Calculated properties

Experimentally, unstrained SiO2 (P42/mnm) has an optical gap of 8.75 eV (single crystal, 290 K, optical absorption threshold). When low quartz (silica) ((0001) biaxial strain, ε = +3%) is calculated with HSE06 hybrid DFT, the calculated Eg^dir is 7.583 eV.
When Al2PtCo2 [I4/mmm, #139] (constrained to the Co2CuAl2 lattice) is calculated with DFT (PBE), the bulk resistivity × MFP, directional mean is 9.925 10⁻¹⁶ Ω m², the in-plane ρλ product is 8.431 10⁻¹⁶ Ω m² and the bulk resistivity × MFP, c direction is 15.37 10⁻¹⁶ Ω m².
When Al2GaIn3N6 [Cm, #8] ((001) biaxial strain, ε = +2.4%) is calculated with rev-vdW-DF2, the me* is 0.12 m0.
We ran PBE+D3(BJ) on AlBNAs [P-6m2, #187] ((0001) biaxial strain, ε = -0.5%) and found that its (0001) out-of-plane strain is 0.133 %.
We ran MACE-MPA-0 (machine-learned potential) on AuCrV2 [P4/mmm, #123] (remark: doubtful: it relaxed to a cell whose proportions differ from the given one's by over 8%) and found that its arithmetic mean of the Voigt and Reuss shear moduli is 30.15 GPa, its Hill-averaged Young's modulus is 84.77 GPa, its single-crystal elastic constant C11 is 213.1 GPa, its single-crystal elastic constant C12 is 110.9 GPa, its single-crystal elastic constant C13 is 132.7 GPa and its single-crystal elastic constant C33 is 174.4 GPa.
When AlGa2N2Sb [Imm2, #44] is calculated with PET-MAD-S 1.6 (machine-learned potential) (remark: doubtful: it relaxed to a cell whose proportions differ from the given one's by over 8%), the average volume per atom is 18.8 A^3/atom.
When HfAl2BaO6 [P4/mmm, #123] is calculated with revTPSS, the me* is 0.52 m0.
We ran rigid-ion Morse (force field) on Sn2ZnMgO6 [R3, #146] and found that its arithmetic mean of the Voigt and Reuss shear moduli is 64.31 GPa, its Hill-averaged Young's modulus is 168.7 GPa, its single-crystal elastic constant C11 is 288.2 GPa, its single-crystal elastic constant C12 is 115.1 GPa, its single-crystal elastic constant C13 is 81.42 GPa and its single-crystal elastic constant C33 is 228.0 GPa.
When Cu2SbBr [P3m1, #156] (under 1 GPa pressure) is calculated with DFT-LDA, the DOS within ~0.4 eV of EF is 0.382 states/eV per atom.
When Pd5IrGeSi2 [Amm2] (+1.5% biaxial strain in the (010) plane) is calculated with r2SCAN meta-GGA, the average volume per atom is 14.9 A^3/atom.
Experiment gives NaTaO3 (Pnma) at ambient pressure a density of 7.127 g/cm³ (single crystal). Experiment gives NaTaO3 (tetragonal perovskite, P4/mbm) at ambient pressure a = 5.508, c = 3.882 Å (powder, sol-gel, 50 nm crystallites, X-ray diffraction). When sodium tantalate [P4/mbm, #127] (under 8 GPa pressure) is calculated with DFT-LDA, the a-axis lattice constant is 5.311 angstrom, the unit-cell edge length c is 3.893 angstrom, the calculated density is 7.619 g cm⁻³ and the avg. NN distance rNN is 2.033 angstrom.
We ran DFT (PBEsol) on half-Heusler BiCoZr (uniaxial strain ε = -1.5% along [110]) and found that its average volume per atom is 19.2 A^3/atom.